Computed values

1T-TiS2 in P-3m1, +1% uniaxial strain along [11-20] by HSE06+D3(BJ) → atomic volume 18.0 Å3/atom; vs experimental value: unstrained TiS2 (P-3m1): volume = 19.14 Å³/atom (diffraction)
NiZn3 in I4/mmm by HSE → atomic volume 13.0 Å3/atom
Ga2O3 in Pbcn, #60 by GGA-PBEsol → atomic volume 9.4 Å3/atom; vs experimental value: Ga2O3 (C2/m): volume = 10.44 Å³/atom (273 K, diffraction)
RuAl2 in Pmmm, #47 by r²SCAN → atomic volume 13.9 Å3/atom
Al2Pd2VTa in P-4m2, #115 by SCAN → atomic volume 17.1 Å3/atom
Ag3Pt in Pm-3m, #221 by r²SCAN → atomic volume 16.6 Å3/atom
MgO2 in Pa-3, -1.5% biaxial strain in the (001) plane by GAM → atomic volume 9.6 Å3/atom
CaSrSSe in R3m, #160 by optB88-vdW → atomic volume 26.7 Å3/atom